We ran PET-OMat-S (machine-learned potential) on a (100) slab of tetragonal CaNi2Si2 (I4/mmm) (6.0 Å film) and found that its surface energy σ is 1.29 J m-2. When a neutral Al vacancy in ScAlN2 (P4/mmm) (32-atom cell, from the pure elements) is calculated with TPSS (remark: doubtful: it includes the strain energy of another functional's geometry), the E_f is 6.38 eV. When cubic ordered Si0.125Ge0.875 (P-43m) is calculated with PBE, the ΔE_mix vs. Fd-3m Ge and Fd-3m Si is 9.870 meV atom⁻¹. When an oxygen substitutional on nitrogen (O_N) in cubic boron nitride (BN) (F-43m) (1 in 27) is calculated with LDA (remark: doubtful: it includes the strain energy of another functional's geometry), the substitution energy E_sub is 2.28 eV. We ran LDA on a (110) slab of cubic CoCuAl (F-43m) (9.7 Å film) and found that its D(E) averaged from about 0.2 eV below to about 0.2 eV above E_F is 0.821 states/eV per atom and its largest local magnetic moment (spin contribution) is 0.548 μ_B. We ran PBE on a (10-11) slab of corundum-type indium oxide (R-3c) (4.6 Å film) and found that its electron affinity χ is 4.82 eV. Experimentally, In2O3 (Ia-3) has an electron affinity of 4.5 eV. When the (010) surface of CoFe (P21/m) (12.0 Å film) is calculated with PBEsol, the calculated energy band gap is 0.00 eV. As measured, bulk CoFe (phase not stated) has a band gap of 0 eV (metallic, no gap). We ran AM05 on a freestanding sheet of GaBi2SbTe6 and found that its electron affinity χ is 4.76 eV. We ran r2SCAN on neutral hydrogen at an interstitial site (H_i) in 1T-niobium disulfide (P-3m1) (under +1% of biaxial strain in the (0001) plane, 27-atom cell, Nb-rich) (remark: doubtful: it includes the strain energy of another functional's geometry) and found that its E_f is -0.04 eV. When a (100) slab of orthorhombic RbC2N3 (Pbcm) (8.6 Å film) is calculated with PBEsol, the electron affinity χ is 1.75 eV. When a (11-20) slab of trigonal MnHgSSe (P3m1) (8.3 Å film) is calculated with PBEsol, the surface energy σ is 0.30 J m-2. When a (110) slab of cubic aluminum antimonide (AlSb) (F-43m) (8.7 Å film) is calculated with PBE, the electron affinity χ is 4.15 eV. In the lab, it shows an electron affinity of 3.6 eV ((110) face, photoelectric threshold minus the band gap). We ran PBE on a neutral germanium-site vacancy (V_Ge) in trigonal niobium digermanide (NbGe2) (P3_212) (27-atom cell, Ge-rich) and found that its E_f is 1.69 eV. When a bismuth substitutional on selenium (Bi_Se) (next to 3 Mo) in hexagonal TaMoSe4 (P-6m2) (1 in 16) is calculated with PET-OMat-S (machine-learned potential) (remark: doubtful: it includes the strain energy of another functional's geometry), the substitution energy E_sub is 1.65 eV. We ran PBEsol on tetragonal TaNSe (P4/nmm) and found that its mean atomic volume is 13.7 Å³/atom. When a (110) slab of orthorhombic AuCuAl4 (Cmme) (4.4 Å film) is calculated with LDA (remark: doubtful), the electronic density of states at the Fermi level N(E_F) is 0.753 states/eV per atom.